Calculated properties

magnesium zinc oxide (Mg$_3$ZnO$_4$) (P4/mmm, no. 123) was studied in rigid-ion Morse (force field), where its volume equals 9.4 Å³ per atom.
vanadium(IV) selenide (VSe$_2$) (P6$_3$mc, no. 186) (at the lattice parameters of VS$_2$) was studied in PBEsol+DMFT, where its largest lasting moment of a d shell in the paramagnet equals 0.465 μB, its largest instantaneous moment of a d shell equals 1.893 μB and its mass enhancement of the quasiparticles equals 1.487.
cuprite (red copper oxide) (+2% isotropic strain within the (110) plane) was studied in rigid-ion Morse (force field), where its energy relative to the unstrained cell equals 2.440 meV/atom and its mean in-plane stress, positive in tension equals 1.574 GPa.
Within PET-OMat-S (machine-learned potential), YTiPt$_4$Al$_2$ intermetallic (P$\bar{6}$m2, no. 187) is found to have a volume of 17.6 Å³ per atom.
KZn2AlS4 (I-42m) was studied in r2SCAN+D3(BJ)+SOC, where its mean electron mass equals 0.23 electron masses.
GaAl2N3 (Imm2) was studied in r²SCAN, where its volume equals 10.7 Å³ per atom.
silicon(IV) oxide (SiO$_2$) (Ibam, no. 72) (uniaxial [100] strain of -1.2%) was studied in r2SCAN+D4, where its mean electronic relative permittivity equals 2.362 and its long-wavelength refractive index (mean over directions) equals 1.537. Experiment gives unstrained SiO2 (amorphous, fused quartz) a refractive index of 1.46 (visible). Experiment gives unstrained SiO2 (phase not stated) an electronic permittivity of 2.37.
Within PET-OMat-S+D3(BJ) (machine-learned potential), Hf$_2$ZrS$_2$Se$_4$ (C2/m, no. 12) (-3% isotropic strain within the (001) plane) is found to have a volume of 22.6 Å³ per atom.
zinc-blende cadmium monosulfide (F$\bar{4}$3m, no. 216) (uniaxial [111] strain of +0.75%) was studied in PET-OMAD-S (machine-learned potential), where its volume equals 24.8 Å³ per atom. In the lab, unstrained CdS (F-43m) shows a volume of 24.81 Å³/atom (diffraction).
Within GGA-PBEsol, Pt2Mo-type MoNi$_2$ (-3% isotropic strain within the (001) plane) (remark: without LO-TO splitting) is found to have a top optical phonon of 288 cm⁻¹.
Within GGA-PBEsol, Pb$_4$SSe$_2$Te (R3m, no. 160) (+1.5% isotropic strain within the (11$\bar{2}$0) plane) is found to have an energy relative to the unstrained cell of 3.826 meV/atom and a mean in-plane stress, positive in tension of 1.382 GPa.
Within optB86b-vdW, TiPt2Se6 (P-3m1) (at 6 GPa) is found to have a computed band gap of 0.00 eV.
Within r²SCAN, Mg2HfPt3 (P4/mmm) is found to have a density of 13.52 g/cm³, a mean distance to the nearest neighbour of 2.776 Å, a lattice constant a of 3.357 Å, a lattice constant c of 8.853 Å and a mean distance from the Hf site to its 12 nearest neighbours of 2.931 Å.
Within r²SCAN, K3NaMoWO8 (P3m1) is found to have an energy of formation of -2.31 eV per atom.
lanthanum silver tin germanide (LaAg$_2$SnGe) (I4mm, no. 107) was studied in GGA-PBEsol, where its resistivity times mean free path, ρλ (in the basal plane) equals 23.37 10⁻¹⁶ Ω m², its resistivity times mean free path, ρλ (along c) equals 24.46 10⁻¹⁶ Ω m², its Poisson's ratio (Hill average) equals 0.293, its longitudinal speed of sound in a polycrystal equals 4.106 km/s, its transverse speed of sound in a polycrystal equals 2.220 km/s and its elastic Debye temperature equals 263.3 K.
Within HSE, PtPd2Au (P4/mmm) (on the lattice of PtPd2Cu) is found to have a computed band gap of 0.00 eV.